DFT results

Zn substituting for Ag (next to 6 Ag and 6 Al) in rhombohedral Al₅Ag₂Ni (R3m) (1 in 8) was studied in r2SCAN meta-GGA, where its unit cell dimension a equals 2.835 Å, its lattice constant c equals 52.91 Å, its mean distance between the dopant and its 12 nearest neighbours equals 2.820 Å and its volume change per atom equals -0.546 %.
Within r2SCAN meta-GGA, Ti2Pt3 (Fmmm) is found to have a cell volume per atom of 15.7 Å3/atom.
Within r2SCAN meta-GGA, As substituting for N (site 3 of 4) in rhombohedral Al₃Sc₅N₈ (R-3m) (12.5% As) is found to have a unit cell dimension a of 3.107 Å, a lattice constant c of 63.45 Å, a mean distance between the dopant and its 6 nearest neighbours of 2.689 Å and a volume change per atom of 8.309 %.
hexagonal AlHf₅ (P-62m) was studied in DFT (PBEsol), where its cell volume per atom equals 20.5 Å3/atom.
A neutral Au-on-Ag antisite defect (site 7 of 8) in trigonal In₃Ag₈Au (P3m1) (48-atom cell) was studied in r²SCAN+D3(BJ) (remark: doubtful), where its N(E) within ~0.4 eV of EF equals 0.227 states/eV per atom.
Within HSE06 hybrid DFT, the orthorhombic Cu₅Pd₆Ta (010) surface (Cmmm) (17.6 Å film) is found to have a N(E) within ~0.2 eV of EF of 0.241 states/eV per atom.
Bi substituting for Sn in monoclinic Sn₂Ag₄Se₅ (C2/m) (1 in 6) was studied in DFT-LDA, where its N(E) within ~0.4 eV of EF equals 0.419 states/eV per atom.
Within r²SCAN+rVV10, Zn substituting for Ag in cubic Ag₃AsO₄ (P-43n) (1 in 12) is found to have a N(E) within ~0.4 eV of EF of 0.052 states/eV per atom.
Within PET-OMat-S (machine-learned potential), Sn substituting for Ga in a sheet of In3GaSe3S (1 in 4) is found to have a substitution energy E_sub of 0.76 eV.
Pd3PtSn8 (Pm-3m) was studied in DFT (PBEsol) (remark: doubtful), where its N(E) within ~0.4 eV of EF equals 0.411 states/eV per atom.
Within DFT (PBEsol), orthorhombic Pb₂CsCl₅ (Immm) is found to have an enthalpy of formation of -1.43 eV atom⁻¹.
Within v2-sregTM, Au substituting for Ag in rhombohedral TlAgO₂ (R-3m) (11.1% Au) is found to have a N(E) within ~0.4 eV of EF of 0.281 states/eV per atom.
tetragonal MoW₅ (P4/mmm) was studied in r²SCAN+SOC, where its cell volume per atom equals 15.9 Å3/atom.
the tetragonal Ag₂Mg₄Sr (001) surface (P4₂/mnm) (6.8 Å film) was studied in r2SCAN meta-GGA, where its γ_surf equals 0.84 J m-2.
Within r²SCAN+rVV10, the monoclinic Al₂InScN₄ (010) surface (C2/m) (7.6 Å film) is found to have a γ_surf of 2.78 J m-2.
Within r2SCAN meta-GGA, vanadium substituting for Ti (next to 12 Co, 2 Ta and 2 Ti) in orthorhombic Co₈MoTaTi₂ (Pmm2) (1 in 4) (remark: doubtful) is found to have a substitution energy E_sub of 0.65 eV.
the monoclinic OsK₂Br₆ (110) surface (C2/m) (5.9 Å film) was studied in r2SCAN meta-GGA, where its largest atomic spin magnetic moment equals 1.415 μ_B.
Zr substituting for W in WZnAl2 (I-4m2) (1 in 9) was studied in r2SCAN meta-GGA, where its N(E) within ~0.4 eV of EF equals 0.235 states/eV per atom.
Within PET-OMat-S (machine-learned potential), the hexagonal CrMo₂WN₄ (11-20) surface (P-6m2) (4.2 Å film) is found to have a γ_surf of 2.23 J m-2.
Within r²SCAN+SOC, the orthorhombic WTi₅Ge₂Si₂ (100) surface (Cmmm) (3.5 Å film) is found to have a N(E) within ~0.2 eV of EF of 1.147 states/eV per atom.
Within DFT (PBEsol), Br substituting for O (site 2 of 4) in monoclinic EuRbS₂O₈ (C2/c) (1 in 32) is found to have a total spin magnetic moment of the cell of 25 μ_B and a largest atomic spin magnetic moment of 6.228 μ_B.
Within HSE06 hybrid DFT, Ga substituting for Ta in β-Ta₂N (16.7% Ga) is found to have a N(E) within ~0.4 eV of EF of 0.251 states/eV per atom.
monoclinic FeSc₃Si₃ (C2/m) was studied in DFT (PBEsol), where its N(E) within ~0.4 eV of EF equals 0.657 states/eV per atom.
Within HSE06 hybrid DFT, a neutral Sb-on-As antisite (next to 2 Al and 2 Ga) in Ga5AlAs2Sb4 (Cm) (36-atom cell) is found to have a theoretical maximum gap around the Fermi energy of 0.569 eV and a theoretical energy gap between occupied and unoccupied states of 0.569 eV.
Within DFT-LDA, the orthorhombic PbCa₃H₂ (110) surface (Cmcm) (20.8 Å film) is found to have an electron affinity χ of 3.02 eV.
Cd substituting for In in cubic InAg₇ (Fm-3m) (1 in 4) was studied in r²SCAN+rVV10, where its N(E) within ~0.4 eV of EF equals 0.245 states/eV per atom.
Within DFT (PBEsol), Pd substituting for Ni (site 1 of 4) in Fe4CoNi11 (P4/mmm) (9.09% Pd) is found to have a unit cell dimension a of 3.510 Å, a lattice constant c of 14.16 Å, a mean distance between the dopant and its 12 nearest neighbours of 2.536 Å and a volume change per atom of 2.875 %.
Hf5Zr2N2 (C2/m) was studied in DFT (PBEsol), where its bulk modulus B0 equals 144 GPa.
the orthorhombic Mo₂W₃Nb (110) surface (Imma) (8.1 Å film) was studied in rev-vdW-DF2, where its N(E) within ~0.2 eV of EF equals 0.783 states/eV per atom.
Within HISS, a sheet of hexagonal PbO (P6₃mc) (2 layers) is found to have a theoretical direct gap Eg,dir of 3.420 eV and a hole effective mass (harmonic mean over directions) of 3.036 m_e. Experimentally, bulk PbO (P4/nmm) has a smallest direct gap of 2.84 eV (300 K, optical absorption).
the rhombohedral Al₃InP₂Sb₂ (11-20) surface (R3m) (8.4 Å film) was studied in HSE06 hybrid DFT, where its γ_surf equals 0.59 J m-2.
Within B1WC, S substituting for Se in tetragonal Mn₂Sr₂OSe₂F₂ (I4/mmm) (1 in 8) is found to have a theoretical maximum gap around the Fermi energy of 2.406 eV, a theoretical energy gap between occupied and unoccupied states of 2.406 eV, a total spin magnetic moment of the cell of 0.000 μ_B and a largest atomic spin magnetic moment of 4.391 μ_B.